DFT results

- DyRh3C (Pm-3m): GGA-PBEsol density of states within about 0.2 eV of the Fermi level 1.924 states/eV per atom, spin polarisation near the Fermi level -89.62 %, largest spin moment on one atom 4.832 μB
- tetrataenite (NiFe): GGA-PBE density of states within about 0.2 eV of the Fermi level 0.589 states/eV per atom, mean Fermi velocity 5.015 10⁵ m/s, spin polarisation near the Fermi level -43.91 %, largest spin moment on one atom 2.691 μB; vs experiment: Fe0.5Ni0.5 (alloy, Fm-3m): ordered moment = 2.6 μB (for Fe, neutron diffraction and magnetometry)
- Ti3Co3Ge2Si (P-6, #174): RPBE density of states within about 0.2 eV of the Fermi level 0.755 states/eV per atom
- ordered InSb0.5P0.5 (P4mm, #99): r²SCAN+rVV10 (remark: doubtful) density of states within about 0.2 eV of the Fermi level 0.196 states/eV per atom
- B1 chromium mononitride: DFT-LDA (remark: not the ground state) density of states within about 0.2 eV of the Fermi level 1.099 states/eV per atom, mean Fermi velocity 2.626 10⁵ m/s, spin polarisation near the Fermi level 55.80 %, largest spin moment on one atom 1.891 μB; vs experiment: ordered moment = 2.4 μB (for Cr, in the orthorhombic phase below the Néel point, by neutron diffraction)
- ordered W0.5Mo0.5N (P-3m1, #164), +1.6% biaxial strain in the (10-10) plane: GGA-PBE density of states within about 0.2 eV of the Fermi level 0.479 states/eV per atom, mean Fermi velocity 6.922 10⁵ m/s, energy relative to the unstrained cell 11.86 meV/atom, mean in-plane stress, positive in tension 11.60 GPa
- ZrSeTe, 2D slab, +1% uniaxial strain in its plane, at right angles to a shortest lattice vector: r²SCAN density of states within about 0.2 eV of the Fermi level 0.178 states/eV per atom
- TaVO4 (Cmmm, #65): GGA-PBE density of states within about 0.2 eV of the Fermi level 0.517 states/eV per atom, spin polarisation near the Fermi level 94.59 %, largest spin moment on one atom 1.755 μB
- Li6CuGa (P-6m2, #187): optB88-vdW density of states within about 0.2 eV of the Fermi level 0.384 states/eV per atom
- PbZnSTe (P4/mmm, #123), at 0.5 GPa: WC density of states within about 0.2 eV of the Fermi level 0.365 states/eV per atom, mean Fermi velocity 5.389 10⁵ m/s
- Ti2CSi (Pmc21, #26): r²SCAN (remark: doubtful) density of states within about 0.2 eV of the Fermi level 0.225 states/eV per atom
- LuHfNbAl (Pmm2, #25): LAK density of states within about 0.2 eV of the Fermi level 1.074 states/eV per atom, mean Fermi velocity 2.647 10⁵ m/s
- GeHg2SnO5 (P3m1): revPBE+D3(BJ) density of states within about 0.2 eV of the Fermi level 0.175 states/eV per atom
- ScNbSn4 (F222, #22), +3% biaxial strain in the (010) plane: GGA-PBEsol density of states within about 0.2 eV of the Fermi level 0.489 states/eV per atom, energy relative to the unstrained cell 27.78 meV/atom, mean in-plane stress, positive in tension 6.742 GPa
- Lu3In2As5 (C2/m, #12): DFT-LDA density of states within about 0.2 eV of the Fermi level 0.220 states/eV per atom
- Ga3Al2N2As3 (R3m, #160): r²SCAN density of states within about 0.2 eV of the Fermi level 0.055 states/eV per atom
- PtSSe (P63mc, #186): DFT-LDA density of states within about 0.2 eV of the Fermi level 0.569 states/eV per atom
- hexagonal cesium chromium trichloride (P63/mmc, #194), spins ferromagnetic: r²SCAN density of states within about 0.2 eV of the Fermi level 0.595 states/eV per atom, spin polarisation near the Fermi level 100 %, largest spin moment on one atom 3.766 μB; vs experiment: CsCrCl3 (phase not stated): ordered moment = 3.2 μB (for Cr, neutron diffraction)
- CaAgGe (P-62m), +0.5% biaxial strain in the (0001) plane: rSCAN density of states within about 0.2 eV of the Fermi level 0.503 states/eV per atom, energy relative to the unstrained cell 0.418 meV/atom, mean in-plane stress, positive in tension 0.600 GPa
- Ti3MoCo2 (Fmm2, #42), +3% uniaxial strain along [100]: GGA-PBE density of states within about 0.2 eV of the Fermi level 1.276 states/eV per atom, energy relative to the unstrained cell 7.393 meV/atom, uniaxial stress, positive in tension 5.869 GPa
- Ta2NbGe6 (C222, #21), +2% biaxial strain in the (010) plane: GGA-PBEsol density of states within about 0.2 eV of the Fermi level 0.404 states/eV per atom, energy relative to the unstrained cell 14.47 meV/atom, mean in-plane stress, positive in tension 7.292 GPa
- ReRu3 (P63/mmc, #194), +0.75% biaxial strain in the (10-10) plane: revPBE density of states within about 0.2 eV of the Fermi level 0.698 states/eV per atom
- HfTiN (Pmn21, #31): GGA-PBEsol density of states within about 0.2 eV of the Fermi level 0.459 states/eV per atom
- GeSiCSn (R3m, #160): r²SCAN+rVV10 density of states within about 0.2 eV of the Fermi level 0.186 states/eV per atom